Task: estimate the PET-OMat-S (machine-learned potential) result for tetragonal intermetallic TaAgCu2 (space group P4/mmm).
Answer: lowest optical phonon frequency at Γ (imaginary shown as negative) 85.51 cm⁻¹

Task: estimate the HSE06 result for tetragonal intermetallic ScZnGa5 (space group P4/mmm).
Answer: calculated energy band gap 0.00 eV

Q: What does HSE06 give for monoclinic Ba2Cu2Cd2S5 (barium copper cadmium sulfide) (space group C2/m) (uniaxial [001] strain of +2%, laterally clamped)?
A: The calculated energy band gap is 2.15 eV.
In experiments on unstrained Ba2Cu2Cd2S5 (C2/m), the band gap is 2.21 eV (UV-vis diffuse reflectance).

Task: estimate the GFN1-xTB (tight binding) result for rhombohedral Al4AsInP4 (space group R3m) (under uniaxial strain of +2% in the [1-100] direction).
Answer: energy relative to the unstrained structure 2.366 meV/atom and uniaxial stress (tension positive) 1.709 GPa